SnNb2O6 (C2/c) was studied in hybrid DFT (HSE06), where its calculated E$_{gap}$ equals 2.50 eV. In the lab, SnNb2O6 (C2/c) shows an optical gap of 2.3 eV (powder, diffuse reflectance).
Cs$_{4}$LiInSn$_{3}$ (Cc, No. 9) was studied in hybrid DFT (HSE06), where its calculated E$_{gap}$ equals 1.11 eV.
KNaTc$_{2}$O$_{6}$ (P4/mmm, No. 123) was studied in hybrid DFT (HSE06), where its calculated E$_{gap}$ equals 0.00 eV.
Within r2SCAN+rVV10, AlTiSe3 (Cmc21) is found to have a calculated E$_{gap}$ of 0.00 eV.
Within r2SCAN+rVV10, Y$_{2}$MoO$_{7}$ (P2$_{1}$2$_{1}$2, No. 18) is found to have a calculated E$_{gap}$ of 1.37 eV.
Within r2SCAN+U+rVV10, MnNbP2O6 (P-6c2) is found to have a calculated E$_{gap}$ of 1.18 eV.
Within DFT (r2SCAN), W$_{3}$O$_{5}$ (P2$_{1}$/c, No. 14) (remark: without spin-orbit coupling) is found to have a calculated E$_{gap}$ of 0.00 eV.
FeV$_{2}$S$_{4}$ (C2/m, No. 12) was studied in DFT (r2SCAN), where its calculated E$_{gap}$ equals 0.00 eV.
CuTaWO$_{7}$ (P-1, No. 2) was studied in r2SCAN+rVV10, where its calculated E$_{gap}$ equals 0.16 eV.
BaSrAlRuO$_{6}$ (F-43m, No. 216) was studied in hybrid DFT (HSE06), where its calculated E$_{gap}$ equals 1.95 eV.
HfMo4C5 (P63/mmc) was studied in DFT (r2SCAN), where its calculated E$_{gap}$ equals 0.00 eV.
Within DFT (r2SCAN), ScNbVMn$_{3}$ (P6$_{3}$mc, No. 186) is found to have a calculated E$_{gap}$ of 0.00 eV.
Ga2WN4 (Pna21) was studied in DFT (r2SCAN), where its calculated E$_{gap}$ equals 2.49 eV.
LiCa2CuSeS2 (R3m) was studied in hybrid DFT (HSE06), where its calculated E$_{gap}$ equals 2.53 eV.
Within r2SCAN+rVV10, Fe$_{2}$PdS$_{4}$ (I4/m, No. 87) is found to have a calculated E$_{gap}$ of 0.45 eV.
Within PBE0, low tridymite (SiO$_{2}$) (Cc, No. 9) is found to have a calculated E$_{gap}$ of 8.20 eV. As measured, SiO2 (amorphous, fused silica) has a band gap of 8.9 eV.
Within hybrid DFT (HSE06), Co$_{2}$O(PO$_{4}$) (P4$_{1}$22, No. 91) is found to have a calculated E$_{gap}$ of 1.84 eV.
Within hybrid DFT (HSE06), NdCoAsO (P4/nmm) (remark: 4f levels left out) is found to have a calculated E$_{gap}$ of 0.00 eV. In experiments on NdCoAsO (P4/nmm), the band gap is 0 eV (metallic, no gap).
Within hybrid DFT (HSE06), Y$_{3}$NTe$_{3}$ (Imm2, No. 44) is found to have a calculated E$_{gap}$ of 1.71 eV.
BeB$_{9}$O$_{13}$(OH)$_{3}$ (P1, No. 1) was studied in hybrid DFT (HSE06), where its calculated E$_{gap}$ equals 8.71 eV.
Within hybrid DFT (HSE06), CoAuS$_{2}$ (R-3m, No. 166) is found to have a calculated E$_{gap}$ of 1.29 eV.
Cu$_{4}$ZnS$_{3}$ (C2, No. 5) was studied in hybrid DFT (HSE06), where its calculated E$_{gap}$ equals 1.63 eV.
Within r2SCAN+U+rVV10, K$_{2}$ScAlV$_{8}$Si$_{15}$O$_{46}$ (P1, No. 1) is found to have a calculated E$_{gap}$ of 0.59 eV.
Within r2SCAN+U+rVV10, FePdSbO$_{5}$ (P-1, No. 2) is found to have a calculated E$_{gap}$ of 1.02 eV.
Within r2SCANh, Ho2CrO5 (Pnma) (remark: 4f levels left out) is found to have a calculated E$_{gap}$ of 2.25 eV.
Within hybrid DFT (HSE06), NaAgFe$_{2}$S$_{4}$ (Pc, No. 7) is found to have a calculated E$_{gap}$ of 2.15 eV.
Cu$_{2}$Fe$_{2}$WS$_{5}$ (P1, No. 1) was studied in r2SCAN+rVV10, where its calculated E$_{gap}$ equals 0.00 eV.
HfCO$_{4}$ (P-1, No. 2) was studied in r2SCAN+rVV10, where its calculated E$_{gap}$ equals 4.56 eV.
Cu$_{2}$OF$_{2}$ (C2/c, No. 15) was studied in hybrid DFT (HSE06), where its calculated E$_{gap}$ equals 3.82 eV.
TiSi2N4 (R-3) was studied in DFT (r2SCAN), where its calculated E$_{gap}$ equals 2.22 eV.
Within DFT (r2SCAN), WSe$_{2}$ (Pnma, No. 62) is found to have a calculated E$_{gap}$ of 0.00 eV. When WSe2 (P63/mmc) is measured, the band gap is 1.2 eV (n-type).
Within HSEsol, defect chalcopyrite CdGa$_{2}$Te$_{4}$ (I-4, No. 82) is found to have a calculated E$_{gap}$ of 1.95 eV.